First-principles data

## Li4N2Sr (space group I4_1/amd, tetragonal), (110) surface, 4.0 Å thick film
MACE-MPA-0+D3(BJ) (machine-learned potential) results
γ_surf: 1.6 J m⁻²

## hexagonal diiron phosphide
DFT-PBE results
mean density of states in a window of roughly ±0.4 eV centred on EF: 0.938 states/eV per atom
spin polarisation of the electronic states near the Fermi level: -52.07 %
maximum spin magnetic moment on a single atom: 2.210 μB
measured: ordered moment = 0.92 μB (single crystal, for Fe, 77 K, polarized neutron diffraction at liquid-nitrogen temperature)

## NTiZr (space group Cmmm, orthorhombic), (100) surface, 6.9 Å thick film
DFT-PBEsol results
average distance from each atom to its closest neighbor: 2.102 Å
slab thickness between the outermost nuclei: 5.973 Å
minimum nearest-neighbour distance: 1.989 Å

## Li5Na (space group P-62m, hexagonal)
DFT-PBEsol results
ρ: 0.701 g/cm³
average distance from each atom to its closest neighbor: 3.133 Å
length of lattice vector a: 5.537 Å
lattice parameter c: 5.149 Å
avg. distance from Na to its 12 NNs: 3.214 Å
avg. distance from Li to its 12 NNs: 3.178 Å

## SrCuMnAs2 (space group I-4m2), (100) surface, 8.1 Å film
DFT-PBEsol results
average distance from each atom to its closest neighbor: 2.523 Å
slab thickness between the outermost nuclei: 7.936 Å
minimum nearest-neighbour distance: 2.323 Å

## MoS2Se2Ti (space group P-6m2, hexagonal), N_S, on 1 of 8 sublattice sites
optB88-vdW results
mean density of states in a window of roughly ±0.4 eV centred on EF: 0.219 states/eV per atom

## AuLaO2 (space group R-3m, rhombohedral)
HSE03 results
calculated min. direct gap: 3.754 eV

## Cu (space group Fm-3m), Hf substituting for Cu, 1 in 27
DFT-r2SCAN results
ΔE_sub: 0.5 eV

## L21 Au2InLu, Ga_In, on 1 of 8 sublattice sites
WC results
remark: doubtful: it includes the strain energy of another functional's geometry
ΔE_sub: 0.2 eV

## MoSSe2TeW (space group Pm, monoclinic)
PBE+D3(BJ) results
avg. distance from Se to its 3 NNs: 2.536 Å
avg. distance from Te to its 3 NNs: 2.711 Å

## CsI6RbSn (space group F-43m, cubic)
WC results
remark: doubtful: it includes the strain energy of another functional's geometry
ΔH_mix relative to Cs2SnI6 (Fm-3m) and Rb2SnI6 (Fm-3m): 0.130 meV per atom

## 2H-LiNbS2 (space group P6_3/mmc, hexagonal), (10-10) surface, 14.4 Å thick film
revPBE results
work function: 4.5 eV